First-principles data

Formula & Space group & Case & Method & Remark & Result & expt. \\
\hline
Cl$_{3}$CsTl & Fm$\bar{3}$m & - & DFT-r2SCAN & - & hole effective mass (harmonic mean over directions) 0.614 m0 & - \\
eta carbide (CFe$_{2}$) & - & moments aligned ferromagnetically & DFT-PBE & doubtful: it includes the strain energy of another functional's geometry & formation energy 0.06 eV/atom & CFe2 (phase not stated): formation enthalpy 4.93 kcal/mol, or 0.0713 eV/atom (298 K) \\
RuS$_{4}$V & P2$_{1}$/c & under 5 GPa & PET-OMat-S (machine-learned potential) & - & volume per atom 15.3 A^3/atom & - \\
PSbZn$_{3}$ & Pmm2 & ε$_{biax}$ = -2.4% in the (001) plane & DFT (LDA) & - & computed E$_{gap}$ 0.00 eV & - \\
Nb2Mo2CN3 & P2/m & - & DFT-PBE & - & volume per atom 10.4 A^3/atom & - \\
α-Al & - & - & DFT-r2SCAN & - & volume per atom 15.9 A^3/atom & volume 16.41 Å³/atom (diffraction) \\
AlN & F$\bar{4}$3m & ε$_{biax}$ = +0.75% in the (111) plane & GW (G₀W₀@PBEsol) & - & computed E$_{g}$^dir 5.574 eV & AlN (F-43m): smallest direct gap 5.93 eV (film, spectroscopic ellipsometry) \\
AsB$_{2}$Sb & R3m & +2% uniaxial deformation along [0001], cell otherwise fixed & DFT-PBEsol & - & computed E$_{g}$^dir 1.513 eV & - \\
N$_{6}$Ta$_{5}$ & P6$_{3}$/mcm & ε$_{biax}$ = +3% in the (10$\bar{1}$0) plane & DFT-PBEsol & - & DOS within ~0.4 eV of E$_{F}$ 0.283 states/eV per atom; ΔE vs. the undeformed cell 35.91 meV per atom; average in-plane stress (tensile positive) 17.16 GPa & - \\
HgSe$_{2}$Zn & P3m1 & under 4.5 GPa & DFT-r2SCAN & - & volume per atom 24.3 A^3/atom & - \\
Mo$_{2}$N$_{5}$Zr$_{3}$ & R$\bar{3}$m & - & PET-OMat-S (machine-learned potential) & - & bulk modulus B 256 GPa & - \\
Cs2BiPb3 & R-3m & - & revPBE & - & formation energy -0.30 eV/atom & - \\
B$_{2}$CaO$_{6}$Sn & R$\bar{3}$ & under 12 GPa & DFT-PBE & - & relative volume variation -8.561 % & - \\
Rb$_{4}$S$_{4}$W & P$\bar{4}$3m & - & DFT-PBEsol & - & formation energy -0.78 eV/atom & - \\
Al$_{4}$Mg$_{3}$ & C2/m & - & DFT (LDA) & - & a-axis length 9.780 Å; unit-cell parameter b 2.944 Å; lattice constant c 8.839 Å; ρ 2.369 g cm⁻³; nearest-neighbor distance averaged over all atoms 2.904 Å; conventional unit-cell parameter β 95.16 ° & - \\
BaO$_{2}$SSn & P4/mmm & under 3 GPa & DFT-PBE & doubtful & DOS within ~0.2 eV of E$_{F}$ 0.078 states/eV per atom & - \\
Ba2BiTaO6 & R-3 & +2% uniaxial strain along [0001], other dimensions held & DFT-PBE & - & computed E$_{g}$^dir 2.599 eV & Ba2BiTaO6 (R-3): band gap 3.2 eV (film, 40 nm, optical absorption) \\
GeS$_{2}$ & P4$_{2}$/nmc & - & DFT (LDA) & - & computed E$_{g}$^dir 1.035 eV & - \\
HfN$_{4}$TiZr$_{2}$ & Pmm2 & -1.5% uniaxial strain parallel to [100] & DFT-PBE & - & longest Ti–X distance (X = first-shell neighbor) 2.263 Å; mean transverse strain ε$_{trans}$ 0.415 % & - \\
HfN$_{3}$TaZr & P3m1 & - & DFT-r2SCAN & - & DOS within ~0.2 eV of E$_{F}$ 0.344 states/eV per atom & - \\
Na & Im$\bar{3}$m & under 4 GPa & PW91 & - & DOS within ~0.2 eV of E$_{F}$ 0.380 states/eV per atom; Fermi-surface average of v$_{F}$ 11.74 10⁵ m/s; free-carrier plasma energy averaged over all directions 6.950 eV; directionally averaged resistivity–mean free path product 11.56 10⁻¹⁶ Ω m² & Na (bcc, Im-3m) at ambient pressure: plasma energy 5.71 eV (optical) \\
CSi & P3m1 & under 0.5 GPa & rev-vdW-DF2 & - & a-axis length 2.793 Å; lattice constant c 9.781 Å; ρ 3.024 g cm⁻³; nearest-neighbor distance averaged over all atoms 1.792 Å; distance from silicon to the closest atom in its first coordination shell 1.766 Å; longest Si–X distance (X = first-shell neighbor) 1.978 Å & CSi (4-layer polytype, P63mc) at ambient pressure: density 3.2 g/cm³ (ceramic, sintered, mixed 4H/6H, powder with 1.69 wt% O) \\
Ga2TeS & P-6m2 & - & PBEsol+D3(BJ) & - & computed E$_{gap}$ 0.00 eV & - \\
FePI & Pmn21 & +2% uniaxial strain along [010], other dimensions held & DFT-PBEsol & - & lowest optical-branch frequency at the BZ center (negative for an imaginary mode) 106.6 cm^-1 & - \\
C$_{2}$SiTi & R3m & +2% biaxial (0001) strain at constant perpendicular cell length & optB88-vdW & doubtful & electron effective mass 1.02 m0 & - \\
InGa2AlSe4 & P3m1 & - & PET-MAD-S 1.6+D3(BJ) (machine-learned potential) & - & lowest optical-branch frequency at the BZ center (negative for an imaginary mode) 13.07 cm^-1 & - \\
MoS$_{2}$Se$_{2}$W & P$\bar{6}$m2 & ε$_{biax}$ = -1.5% in the (0001) plane & HSE06@PBE & - & computed E$_{gap}$ 1.30 eV & MoS2Se2W (alloy, P63/mmc): optical gap 1.74 eV (nanostructure, UV-Vis absorbance) \\
InAlS3 & R32 & - & DFT (LDA) & without LO-TO splitting & highest Γ-point phonon frequency 379 cm^-1 & - \\
HgPPt$_{5}$ & P4/mmm & ε$_{biax}$ = +3.6% in the (001) plane & optB88-vdW & - & DOS within ~0.2 eV of E$_{F}$ 0.629 states/eV per atom & - \\
C$_{3}$GeSi$_{3}$Sn & Cm & ε$_{biax}$ = +2.25% in the (001) plane & DFT-r2SCAN & - & longest Si–X distance (X = first-shell neighbor) 2.003 Å; lattice strain perpendicular to the (001) planes -1.259 % & - \\
NiPd & R$\bar{3}$m & - & DFT-r2SCAN & doubtful & net magnetic moment μ 0.57 μB per atom & - \\
CsCl-type AgBr & - & - & DFT-r2SCAN & - & ρ 6.877 g cm⁻³; nearest-neighbor distance averaged over all atoms 3.088 Å; a-axis length 3.566 Å; smallest separation between any silver atom and another atom 3.088 Å & AgBr (Fm-3m): density 6.47 g/cm³ (single crystal, 293 K) \\